Calculations on Na3ZrF7 (sodium zirconium fluoride) (space group Cm) with r2SCAN shifted to the HSE06 gap yield a RI (long-wavelength limit) of 1.41, a high-frequency dielectric constant of 1.99, a refractive index at a wavelength of 589 nm of 1.42, a long-wavelength refractive-index anisotropy of 0.008, a birefringence Δn at 589 nm of 0.008 and a V-number of 84.
With r2SCAN shifted to the HSE06 gap, we obtain for KAlH2 (potassium aluminum hydride) (space group Cmcm) a RI (long-wavelength limit) of 2.22, a high-frequency dielectric constant of 4.93, a refractive index at a wavelength of 589 nm of 2.82, a long-wavelength refractive-index anisotropy of 0.835, a birefringence Δn at 589 nm of 2.132 and a direct-transition absorption onset at α = 1 × 10⁴ cm⁻¹ of 1.77 eV.
Calculations on ZnUO4 (zinc uranium oxide) (space group Cmmm) with r2SCAN shifted to the HSE06 gap yield a RI (long-wavelength limit) of 2.17, a high-frequency dielectric constant of 4.73, a refractive index at a wavelength of 589 nm of 2.24, a long-wavelength refractive-index anisotropy of 0.234, a birefringence Δn at 589 nm of 0.264 and a V-number of 22.
As measured, Zn2SnO4 (Fd-3m) has a refractive index of 2 and an electronic permittivity of 4.13 (film, optical reflectance). Calculations on Zn2SnO4 (space group P4122) with r2SCAN shifted to the HSE06 gap yield a RI (long-wavelength limit) of 1.93, a high-frequency dielectric constant of 3.71, a refractive index at a wavelength of 589 nm of 1.97, a long-wavelength refractive-index anisotropy of 0.002, a birefringence Δn at 589 nm of 0.002 and a V-number of 30.
Calculations on AgHI2 (space group Pccm) with r2SCAN+rVV10 shifted to the HSE06 gap yield a RI (long-wavelength limit) of 2.14, a high-frequency dielectric constant of 4.59, a refractive index at a wavelength of 589 nm of 2.23, a long-wavelength refractive-index anisotropy of 0.214, a birefringence Δn at 589 nm of 0.248 and a V-number of 17.
Calculations on Tl2YBiSe4 (thallium yttrium bismuth selenide) (space group P2/m) with r2SCAN+rVV10 shifted to the HSE06 gap yield a RI (long-wavelength limit) of 3.30, a high-frequency dielectric constant of 10.9, a refractive index at a wavelength of 589 nm of 4.11, a long-wavelength refractive-index anisotropy of 0.130, a birefringence Δn at 589 nm of 0.240 and a direct-transition absorption onset at α = 1 × 10⁴ cm⁻¹ of 1.72 eV.
With r2SCAN shifted to the HSE06 gap, we obtain for Rb3Dy2ErO6 (space group C2/m) a RI (long-wavelength limit) of 1.83, a high-frequency dielectric constant of 3.34, a refractive index at a wavelength of 589 nm of 1.86, a long-wavelength refractive-index anisotropy of 0.061, a birefringence Δn at 589 nm of 0.065 and a V-number of 42.
Calculations on BaEr2CuO5 (barium erbium copper oxide) (space group Pnma) with r2SCAN shifted to the HSE06 gap yield a RI (long-wavelength limit) of 2.00, a high-frequency dielectric constant of 3.99, a refractive index at a wavelength of 589 nm of 2.04, a long-wavelength refractive-index anisotropy of 0.081, a birefringence Δn at 589 nm of 0.104 and a V-number of 27.
With r2SCAN shifted to the HSE06 gap, we obtain for LiDyO2 (space group P21/c) a RI (long-wavelength limit) of 1.82, a high-frequency dielectric constant of 3.32, a refractive index at a wavelength of 589 nm of 1.85, a long-wavelength refractive-index anisotropy of 0.023, a birefringence Δn at 589 nm of 0.026 and a V-number of 44.
Calculations on Rb2WI2Cl4 (space group I4/mmm) with r2SCAN+U+rVV10 shifted to the HSE06 gap yield a RI (long-wavelength limit) of 1.98, a high-frequency dielectric constant of 3.91, a refractive index at a wavelength of 589 nm of 2.09, a long-wavelength refractive-index anisotropy of 0.099, a birefringence Δn at 589 nm of 0.124 and a direct-transition absorption onset at α = 1 × 10⁴ cm⁻¹ of 3.28 eV.
Calculations on Fe2(HPO3)3 (space group P63/m) with r2SCAN+U shifted to the HSE06 gap yield a RI (long-wavelength limit) of 1.72, a high-frequency dielectric constant of 2.95, a refractive index at a wavelength of 589 nm of 1.75, a long-wavelength refractive-index anisotropy of 0.034, a birefringence Δn at 589 nm of 0.037 and a V-number of 24.
With r2SCAN shifted to the HSE06 gap, we obtain for Ca2Mn2O2SeS (space group Cm) a RI (long-wavelength limit) of 2.17, a high-frequency dielectric constant of 4.72, a refractive index at a wavelength of 589 nm of 2.28, a long-wavelength refractive-index anisotropy of 0.116, a birefringence Δn at 589 nm of 0.154 and a V-number of 15.
With r2SCAN+U shifted to the HSE06 gap, we obtain for Mg14NiMnO16 (space group Pmmm) a RI (long-wavelength limit) of 1.74, a high-frequency dielectric constant of 3.04, a refractive index at a wavelength of 589 nm of 1.76, a long-wavelength refractive-index anisotropy of 0.038, a birefringence Δn at 589 nm of 0.050 and a V-number of 45.
Calculations on BaAu2SiTe4 (space group I222) with r2SCAN shifted to the HSE06 gap+SOC yield a RI (long-wavelength limit) of 3.02, a high-frequency dielectric constant of 9.10, a refractive index at a wavelength of 589 nm of 3.62, a long-wavelength refractive-index anisotropy of 0.332, a birefringence Δn at 589 nm of 0.613 and a direct-transition absorption onset at α = 1 × 10⁴ cm⁻¹ of 1.64 eV.
With r2SCAN shifted to the HSE06 gap, we obtain for Y3PS6 (space group Cmc21) a RI (long-wavelength limit) of 2.48, a high-frequency dielectric constant of 6.17, a refractive index at a wavelength of 589 nm of 2.67, a long-wavelength refractive-index anisotropy of 0.037, a birefringence Δn at 589 nm of 0.007 and a direct-transition absorption onset at α = 1 × 10⁴ cm⁻¹ of 2.64 eV.
With r2SCAN+rVV10 shifted to the HSE06 gap, we obtain for BaPTe3 (space group P21/c) a RI (long-wavelength limit) of 2.89, a high-frequency dielectric constant of 8.36, a refractive index at a wavelength of 589 nm of 3.69, a long-wavelength refractive-index anisotropy of 0.124, a birefringence Δn at 589 nm of 0.404 and a direct-transition absorption onset at α = 1 × 10⁴ cm⁻¹ of 1.95 eV.
With r2SCAN shifted to the HSE06 gap, we obtain for Sr6PN2F3 (space group C2/m) a RI (long-wavelength limit) of 2.14, a high-frequency dielectric constant of 4.60, a refractive index at a wavelength of 589 nm of 2.40, a long-wavelength refractive-index anisotropy of 0.053, a birefringence Δn at 589 nm of 0.117 and a direct-transition absorption onset at α = 1 × 10⁴ cm⁻¹ of 2.21 eV.
Calculations on K3NpO4(OH)2·2H2O (space group P21/c) with r2SCAN shifted to the HSE06 gap yield a RI (long-wavelength limit) of 1.69, a high-frequency dielectric constant of 2.84, a refractive index at a wavelength of 589 nm of 1.71, a long-wavelength refractive-index anisotropy of 0.155, a birefringence Δn at 589 nm of 0.170 and a V-number of 34.
With r2SCAN+U shifted to the HSE06 gap, we obtain for Ba3Sn2MoO9 (barium tin molybdenum oxide) (space group C2/m) a RI (long-wavelength limit) of 2.11, a high-frequency dielectric constant of 4.44, a refractive index at a wavelength of 589 nm of 2.17, a long-wavelength refractive-index anisotropy of 0.052, a birefringence Δn at 589 nm of 0.065 and a direct-transition absorption onset at α = 1 × 10⁴ cm⁻¹ of 3.21 eV.
Calculations on NaY2PaS6 (sodium yttrium protactinium sulfide) (space group R3) with r2SCAN+rVV10 shifted to the HSE06 gap yield a RI (long-wavelength limit) of 2.32, a high-frequency dielectric constant of 5.41, a refractive index at a wavelength of 589 nm of 2.46, a long-wavelength refractive-index anisotropy of 0.012, a birefringence Δn at 589 nm of 0.013 and a V-number of 12.
Calculations on AgPS2 (space group R-3) with r2SCAN shifted to the HSE06 gap yield a RI (long-wavelength limit) of 2.62, a high-frequency dielectric constant of 6.89, a refractive index at a wavelength of 589 nm of 2.83, a long-wavelength refractive-index anisotropy of 0.347, a birefringence Δn at 589 nm of 0.428 and a V-number of 9.2.
Calculations on double perovskite Ca2CoTeO6 with r2SCAN+U shifted to the HSE06 gap yield a RI (long-wavelength limit) of 1.95, a high-frequency dielectric constant of 3.79, a refractive index at a wavelength of 589 nm of 1.99, a long-wavelength refractive-index anisotropy of 0.009, a birefringence Δn at 589 nm of 0.009 and a V-number of 32.
With r2SCAN+U shifted to the HSE06 gap, we obtain for NaFeP2O7 (space group P21/c) a RI (long-wavelength limit) of 1.70, a high-frequency dielectric constant of 2.89, a refractive index at a wavelength of 589 nm of 1.73, a long-wavelength refractive-index anisotropy of 0.043, a birefringence Δn at 589 nm of 0.050 and a V-number of 27.
Calculations on CsTl2IF2 (space group P21/m) with r2SCAN+rVV10 shifted to the HSE06 gap yield a RI (long-wavelength limit) of 2.01, a high-frequency dielectric constant of 4.04, a refractive index at a wavelength of 589 nm of 2.10, a long-wavelength refractive-index anisotropy of 0.105, a birefringence Δn at 589 nm of 0.137 and a V-number of 15.
Calculations on CaFe2O4-type BaGd2O4 with r2SCAN shifted to the HSE06 gap yield a RI (long-wavelength limit) of 2.00, a high-frequency dielectric constant of 3.99, a refractive index at a wavelength of 589 nm of 2.03, a long-wavelength refractive-index anisotropy of 0.030, a birefringence Δn at 589 nm of 0.032 and a V-number of 39.
With r2SCAN+rVV10 shifted to the HSE06 gap, we obtain for Gd2Cl3 (gadolinium chloride) (space group C2/m) a RI (long-wavelength limit) of 2.60, a high-frequency dielectric constant of 6.77, a refractive index at a wavelength of 589 nm of 2.58, a long-wavelength refractive-index anisotropy of 0.201, a birefringence Δn at 589 nm of 0.443 and a direct-transition absorption onset at α = 1 × 10⁴ cm⁻¹ of 1.28 eV.
Calculations on Cs2BeSe2 (cesium beryllium selenide) (space group Cmmm) with r2SCAN+rVV10 shifted to the HSE06 gap yield a RI (long-wavelength limit) of 1.95, a high-frequency dielectric constant of 3.81, a refractive index at a wavelength of 589 nm of 2.03, a long-wavelength refractive-index anisotropy of 0.203, a birefringence Δn at 589 nm of 0.246 and a V-number of 18.
With r2SCAN shifted to the HSE06 gap, we obtain for PdAuF6 (palladium gold fluoride) (space group P-1) a RI (long-wavelength limit) of 2.28, a high-frequency dielectric constant of 5.22, a refractive index at a wavelength of 589 nm of 2.93, a long-wavelength refractive-index anisotropy of 0.474, a birefringence Δn at 589 nm of 1.290 and a direct-transition absorption onset at α = 1 × 10⁴ cm⁻¹ of 2.23 eV.
Calculations on KScGeTe3 (space group P21/m) with r2SCAN+rVV10 shifted to the HSE06 gap yield a RI (long-wavelength limit) of 3.12, a high-frequency dielectric constant of 9.74, a refractive index at a wavelength of 589 nm of 3.46, a long-wavelength refractive-index anisotropy of 0.768, a birefringence Δn at 589 nm of 0.556 and a direct-transition absorption onset at α = 1 × 10⁴ cm⁻¹ of 1.37 eV.
Calculations on CuSc2B4O10 (space group P21/c) with r2SCAN shifted to the HSE06 gap yield a RI (long-wavelength limit) of 1.84, a high-frequency dielectric constant of 3.40, a refractive index at a wavelength of 589 nm of 1.87, a long-wavelength refractive-index anisotropy of 0.066, a birefringence Δn at 589 nm of 0.072 and a V-number of 55.
With r2SCAN shifted to the HSE06 gap, we obtain for LiPSeS2 (space group C2/m) a RI (long-wavelength limit) of 2.39, a high-frequency dielectric constant of 5.69, a refractive index at a wavelength of 589 nm of 2.57, a long-wavelength refractive-index anisotropy of 0.257, a birefringence Δn at 589 nm of 0.317 and a direct-transition absorption onset at α = 1 × 10⁴ cm⁻¹ of 2.69 eV.
Calculations on LaCeBr5 (lanthanum cerium bromide) (space group P21/m) with r2SCAN+U shifted to the HSE06 gap yield a RI (long-wavelength limit) of 2.25, a high-frequency dielectric constant of 5.05, a refractive index at a wavelength of 589 nm of 1.96, a long-wavelength refractive-index anisotropy of 0.368, a birefringence Δn at 589 nm of 1.279 and a direct-transition absorption onset at α = 1 × 10⁴ cm⁻¹ of 1.35 eV.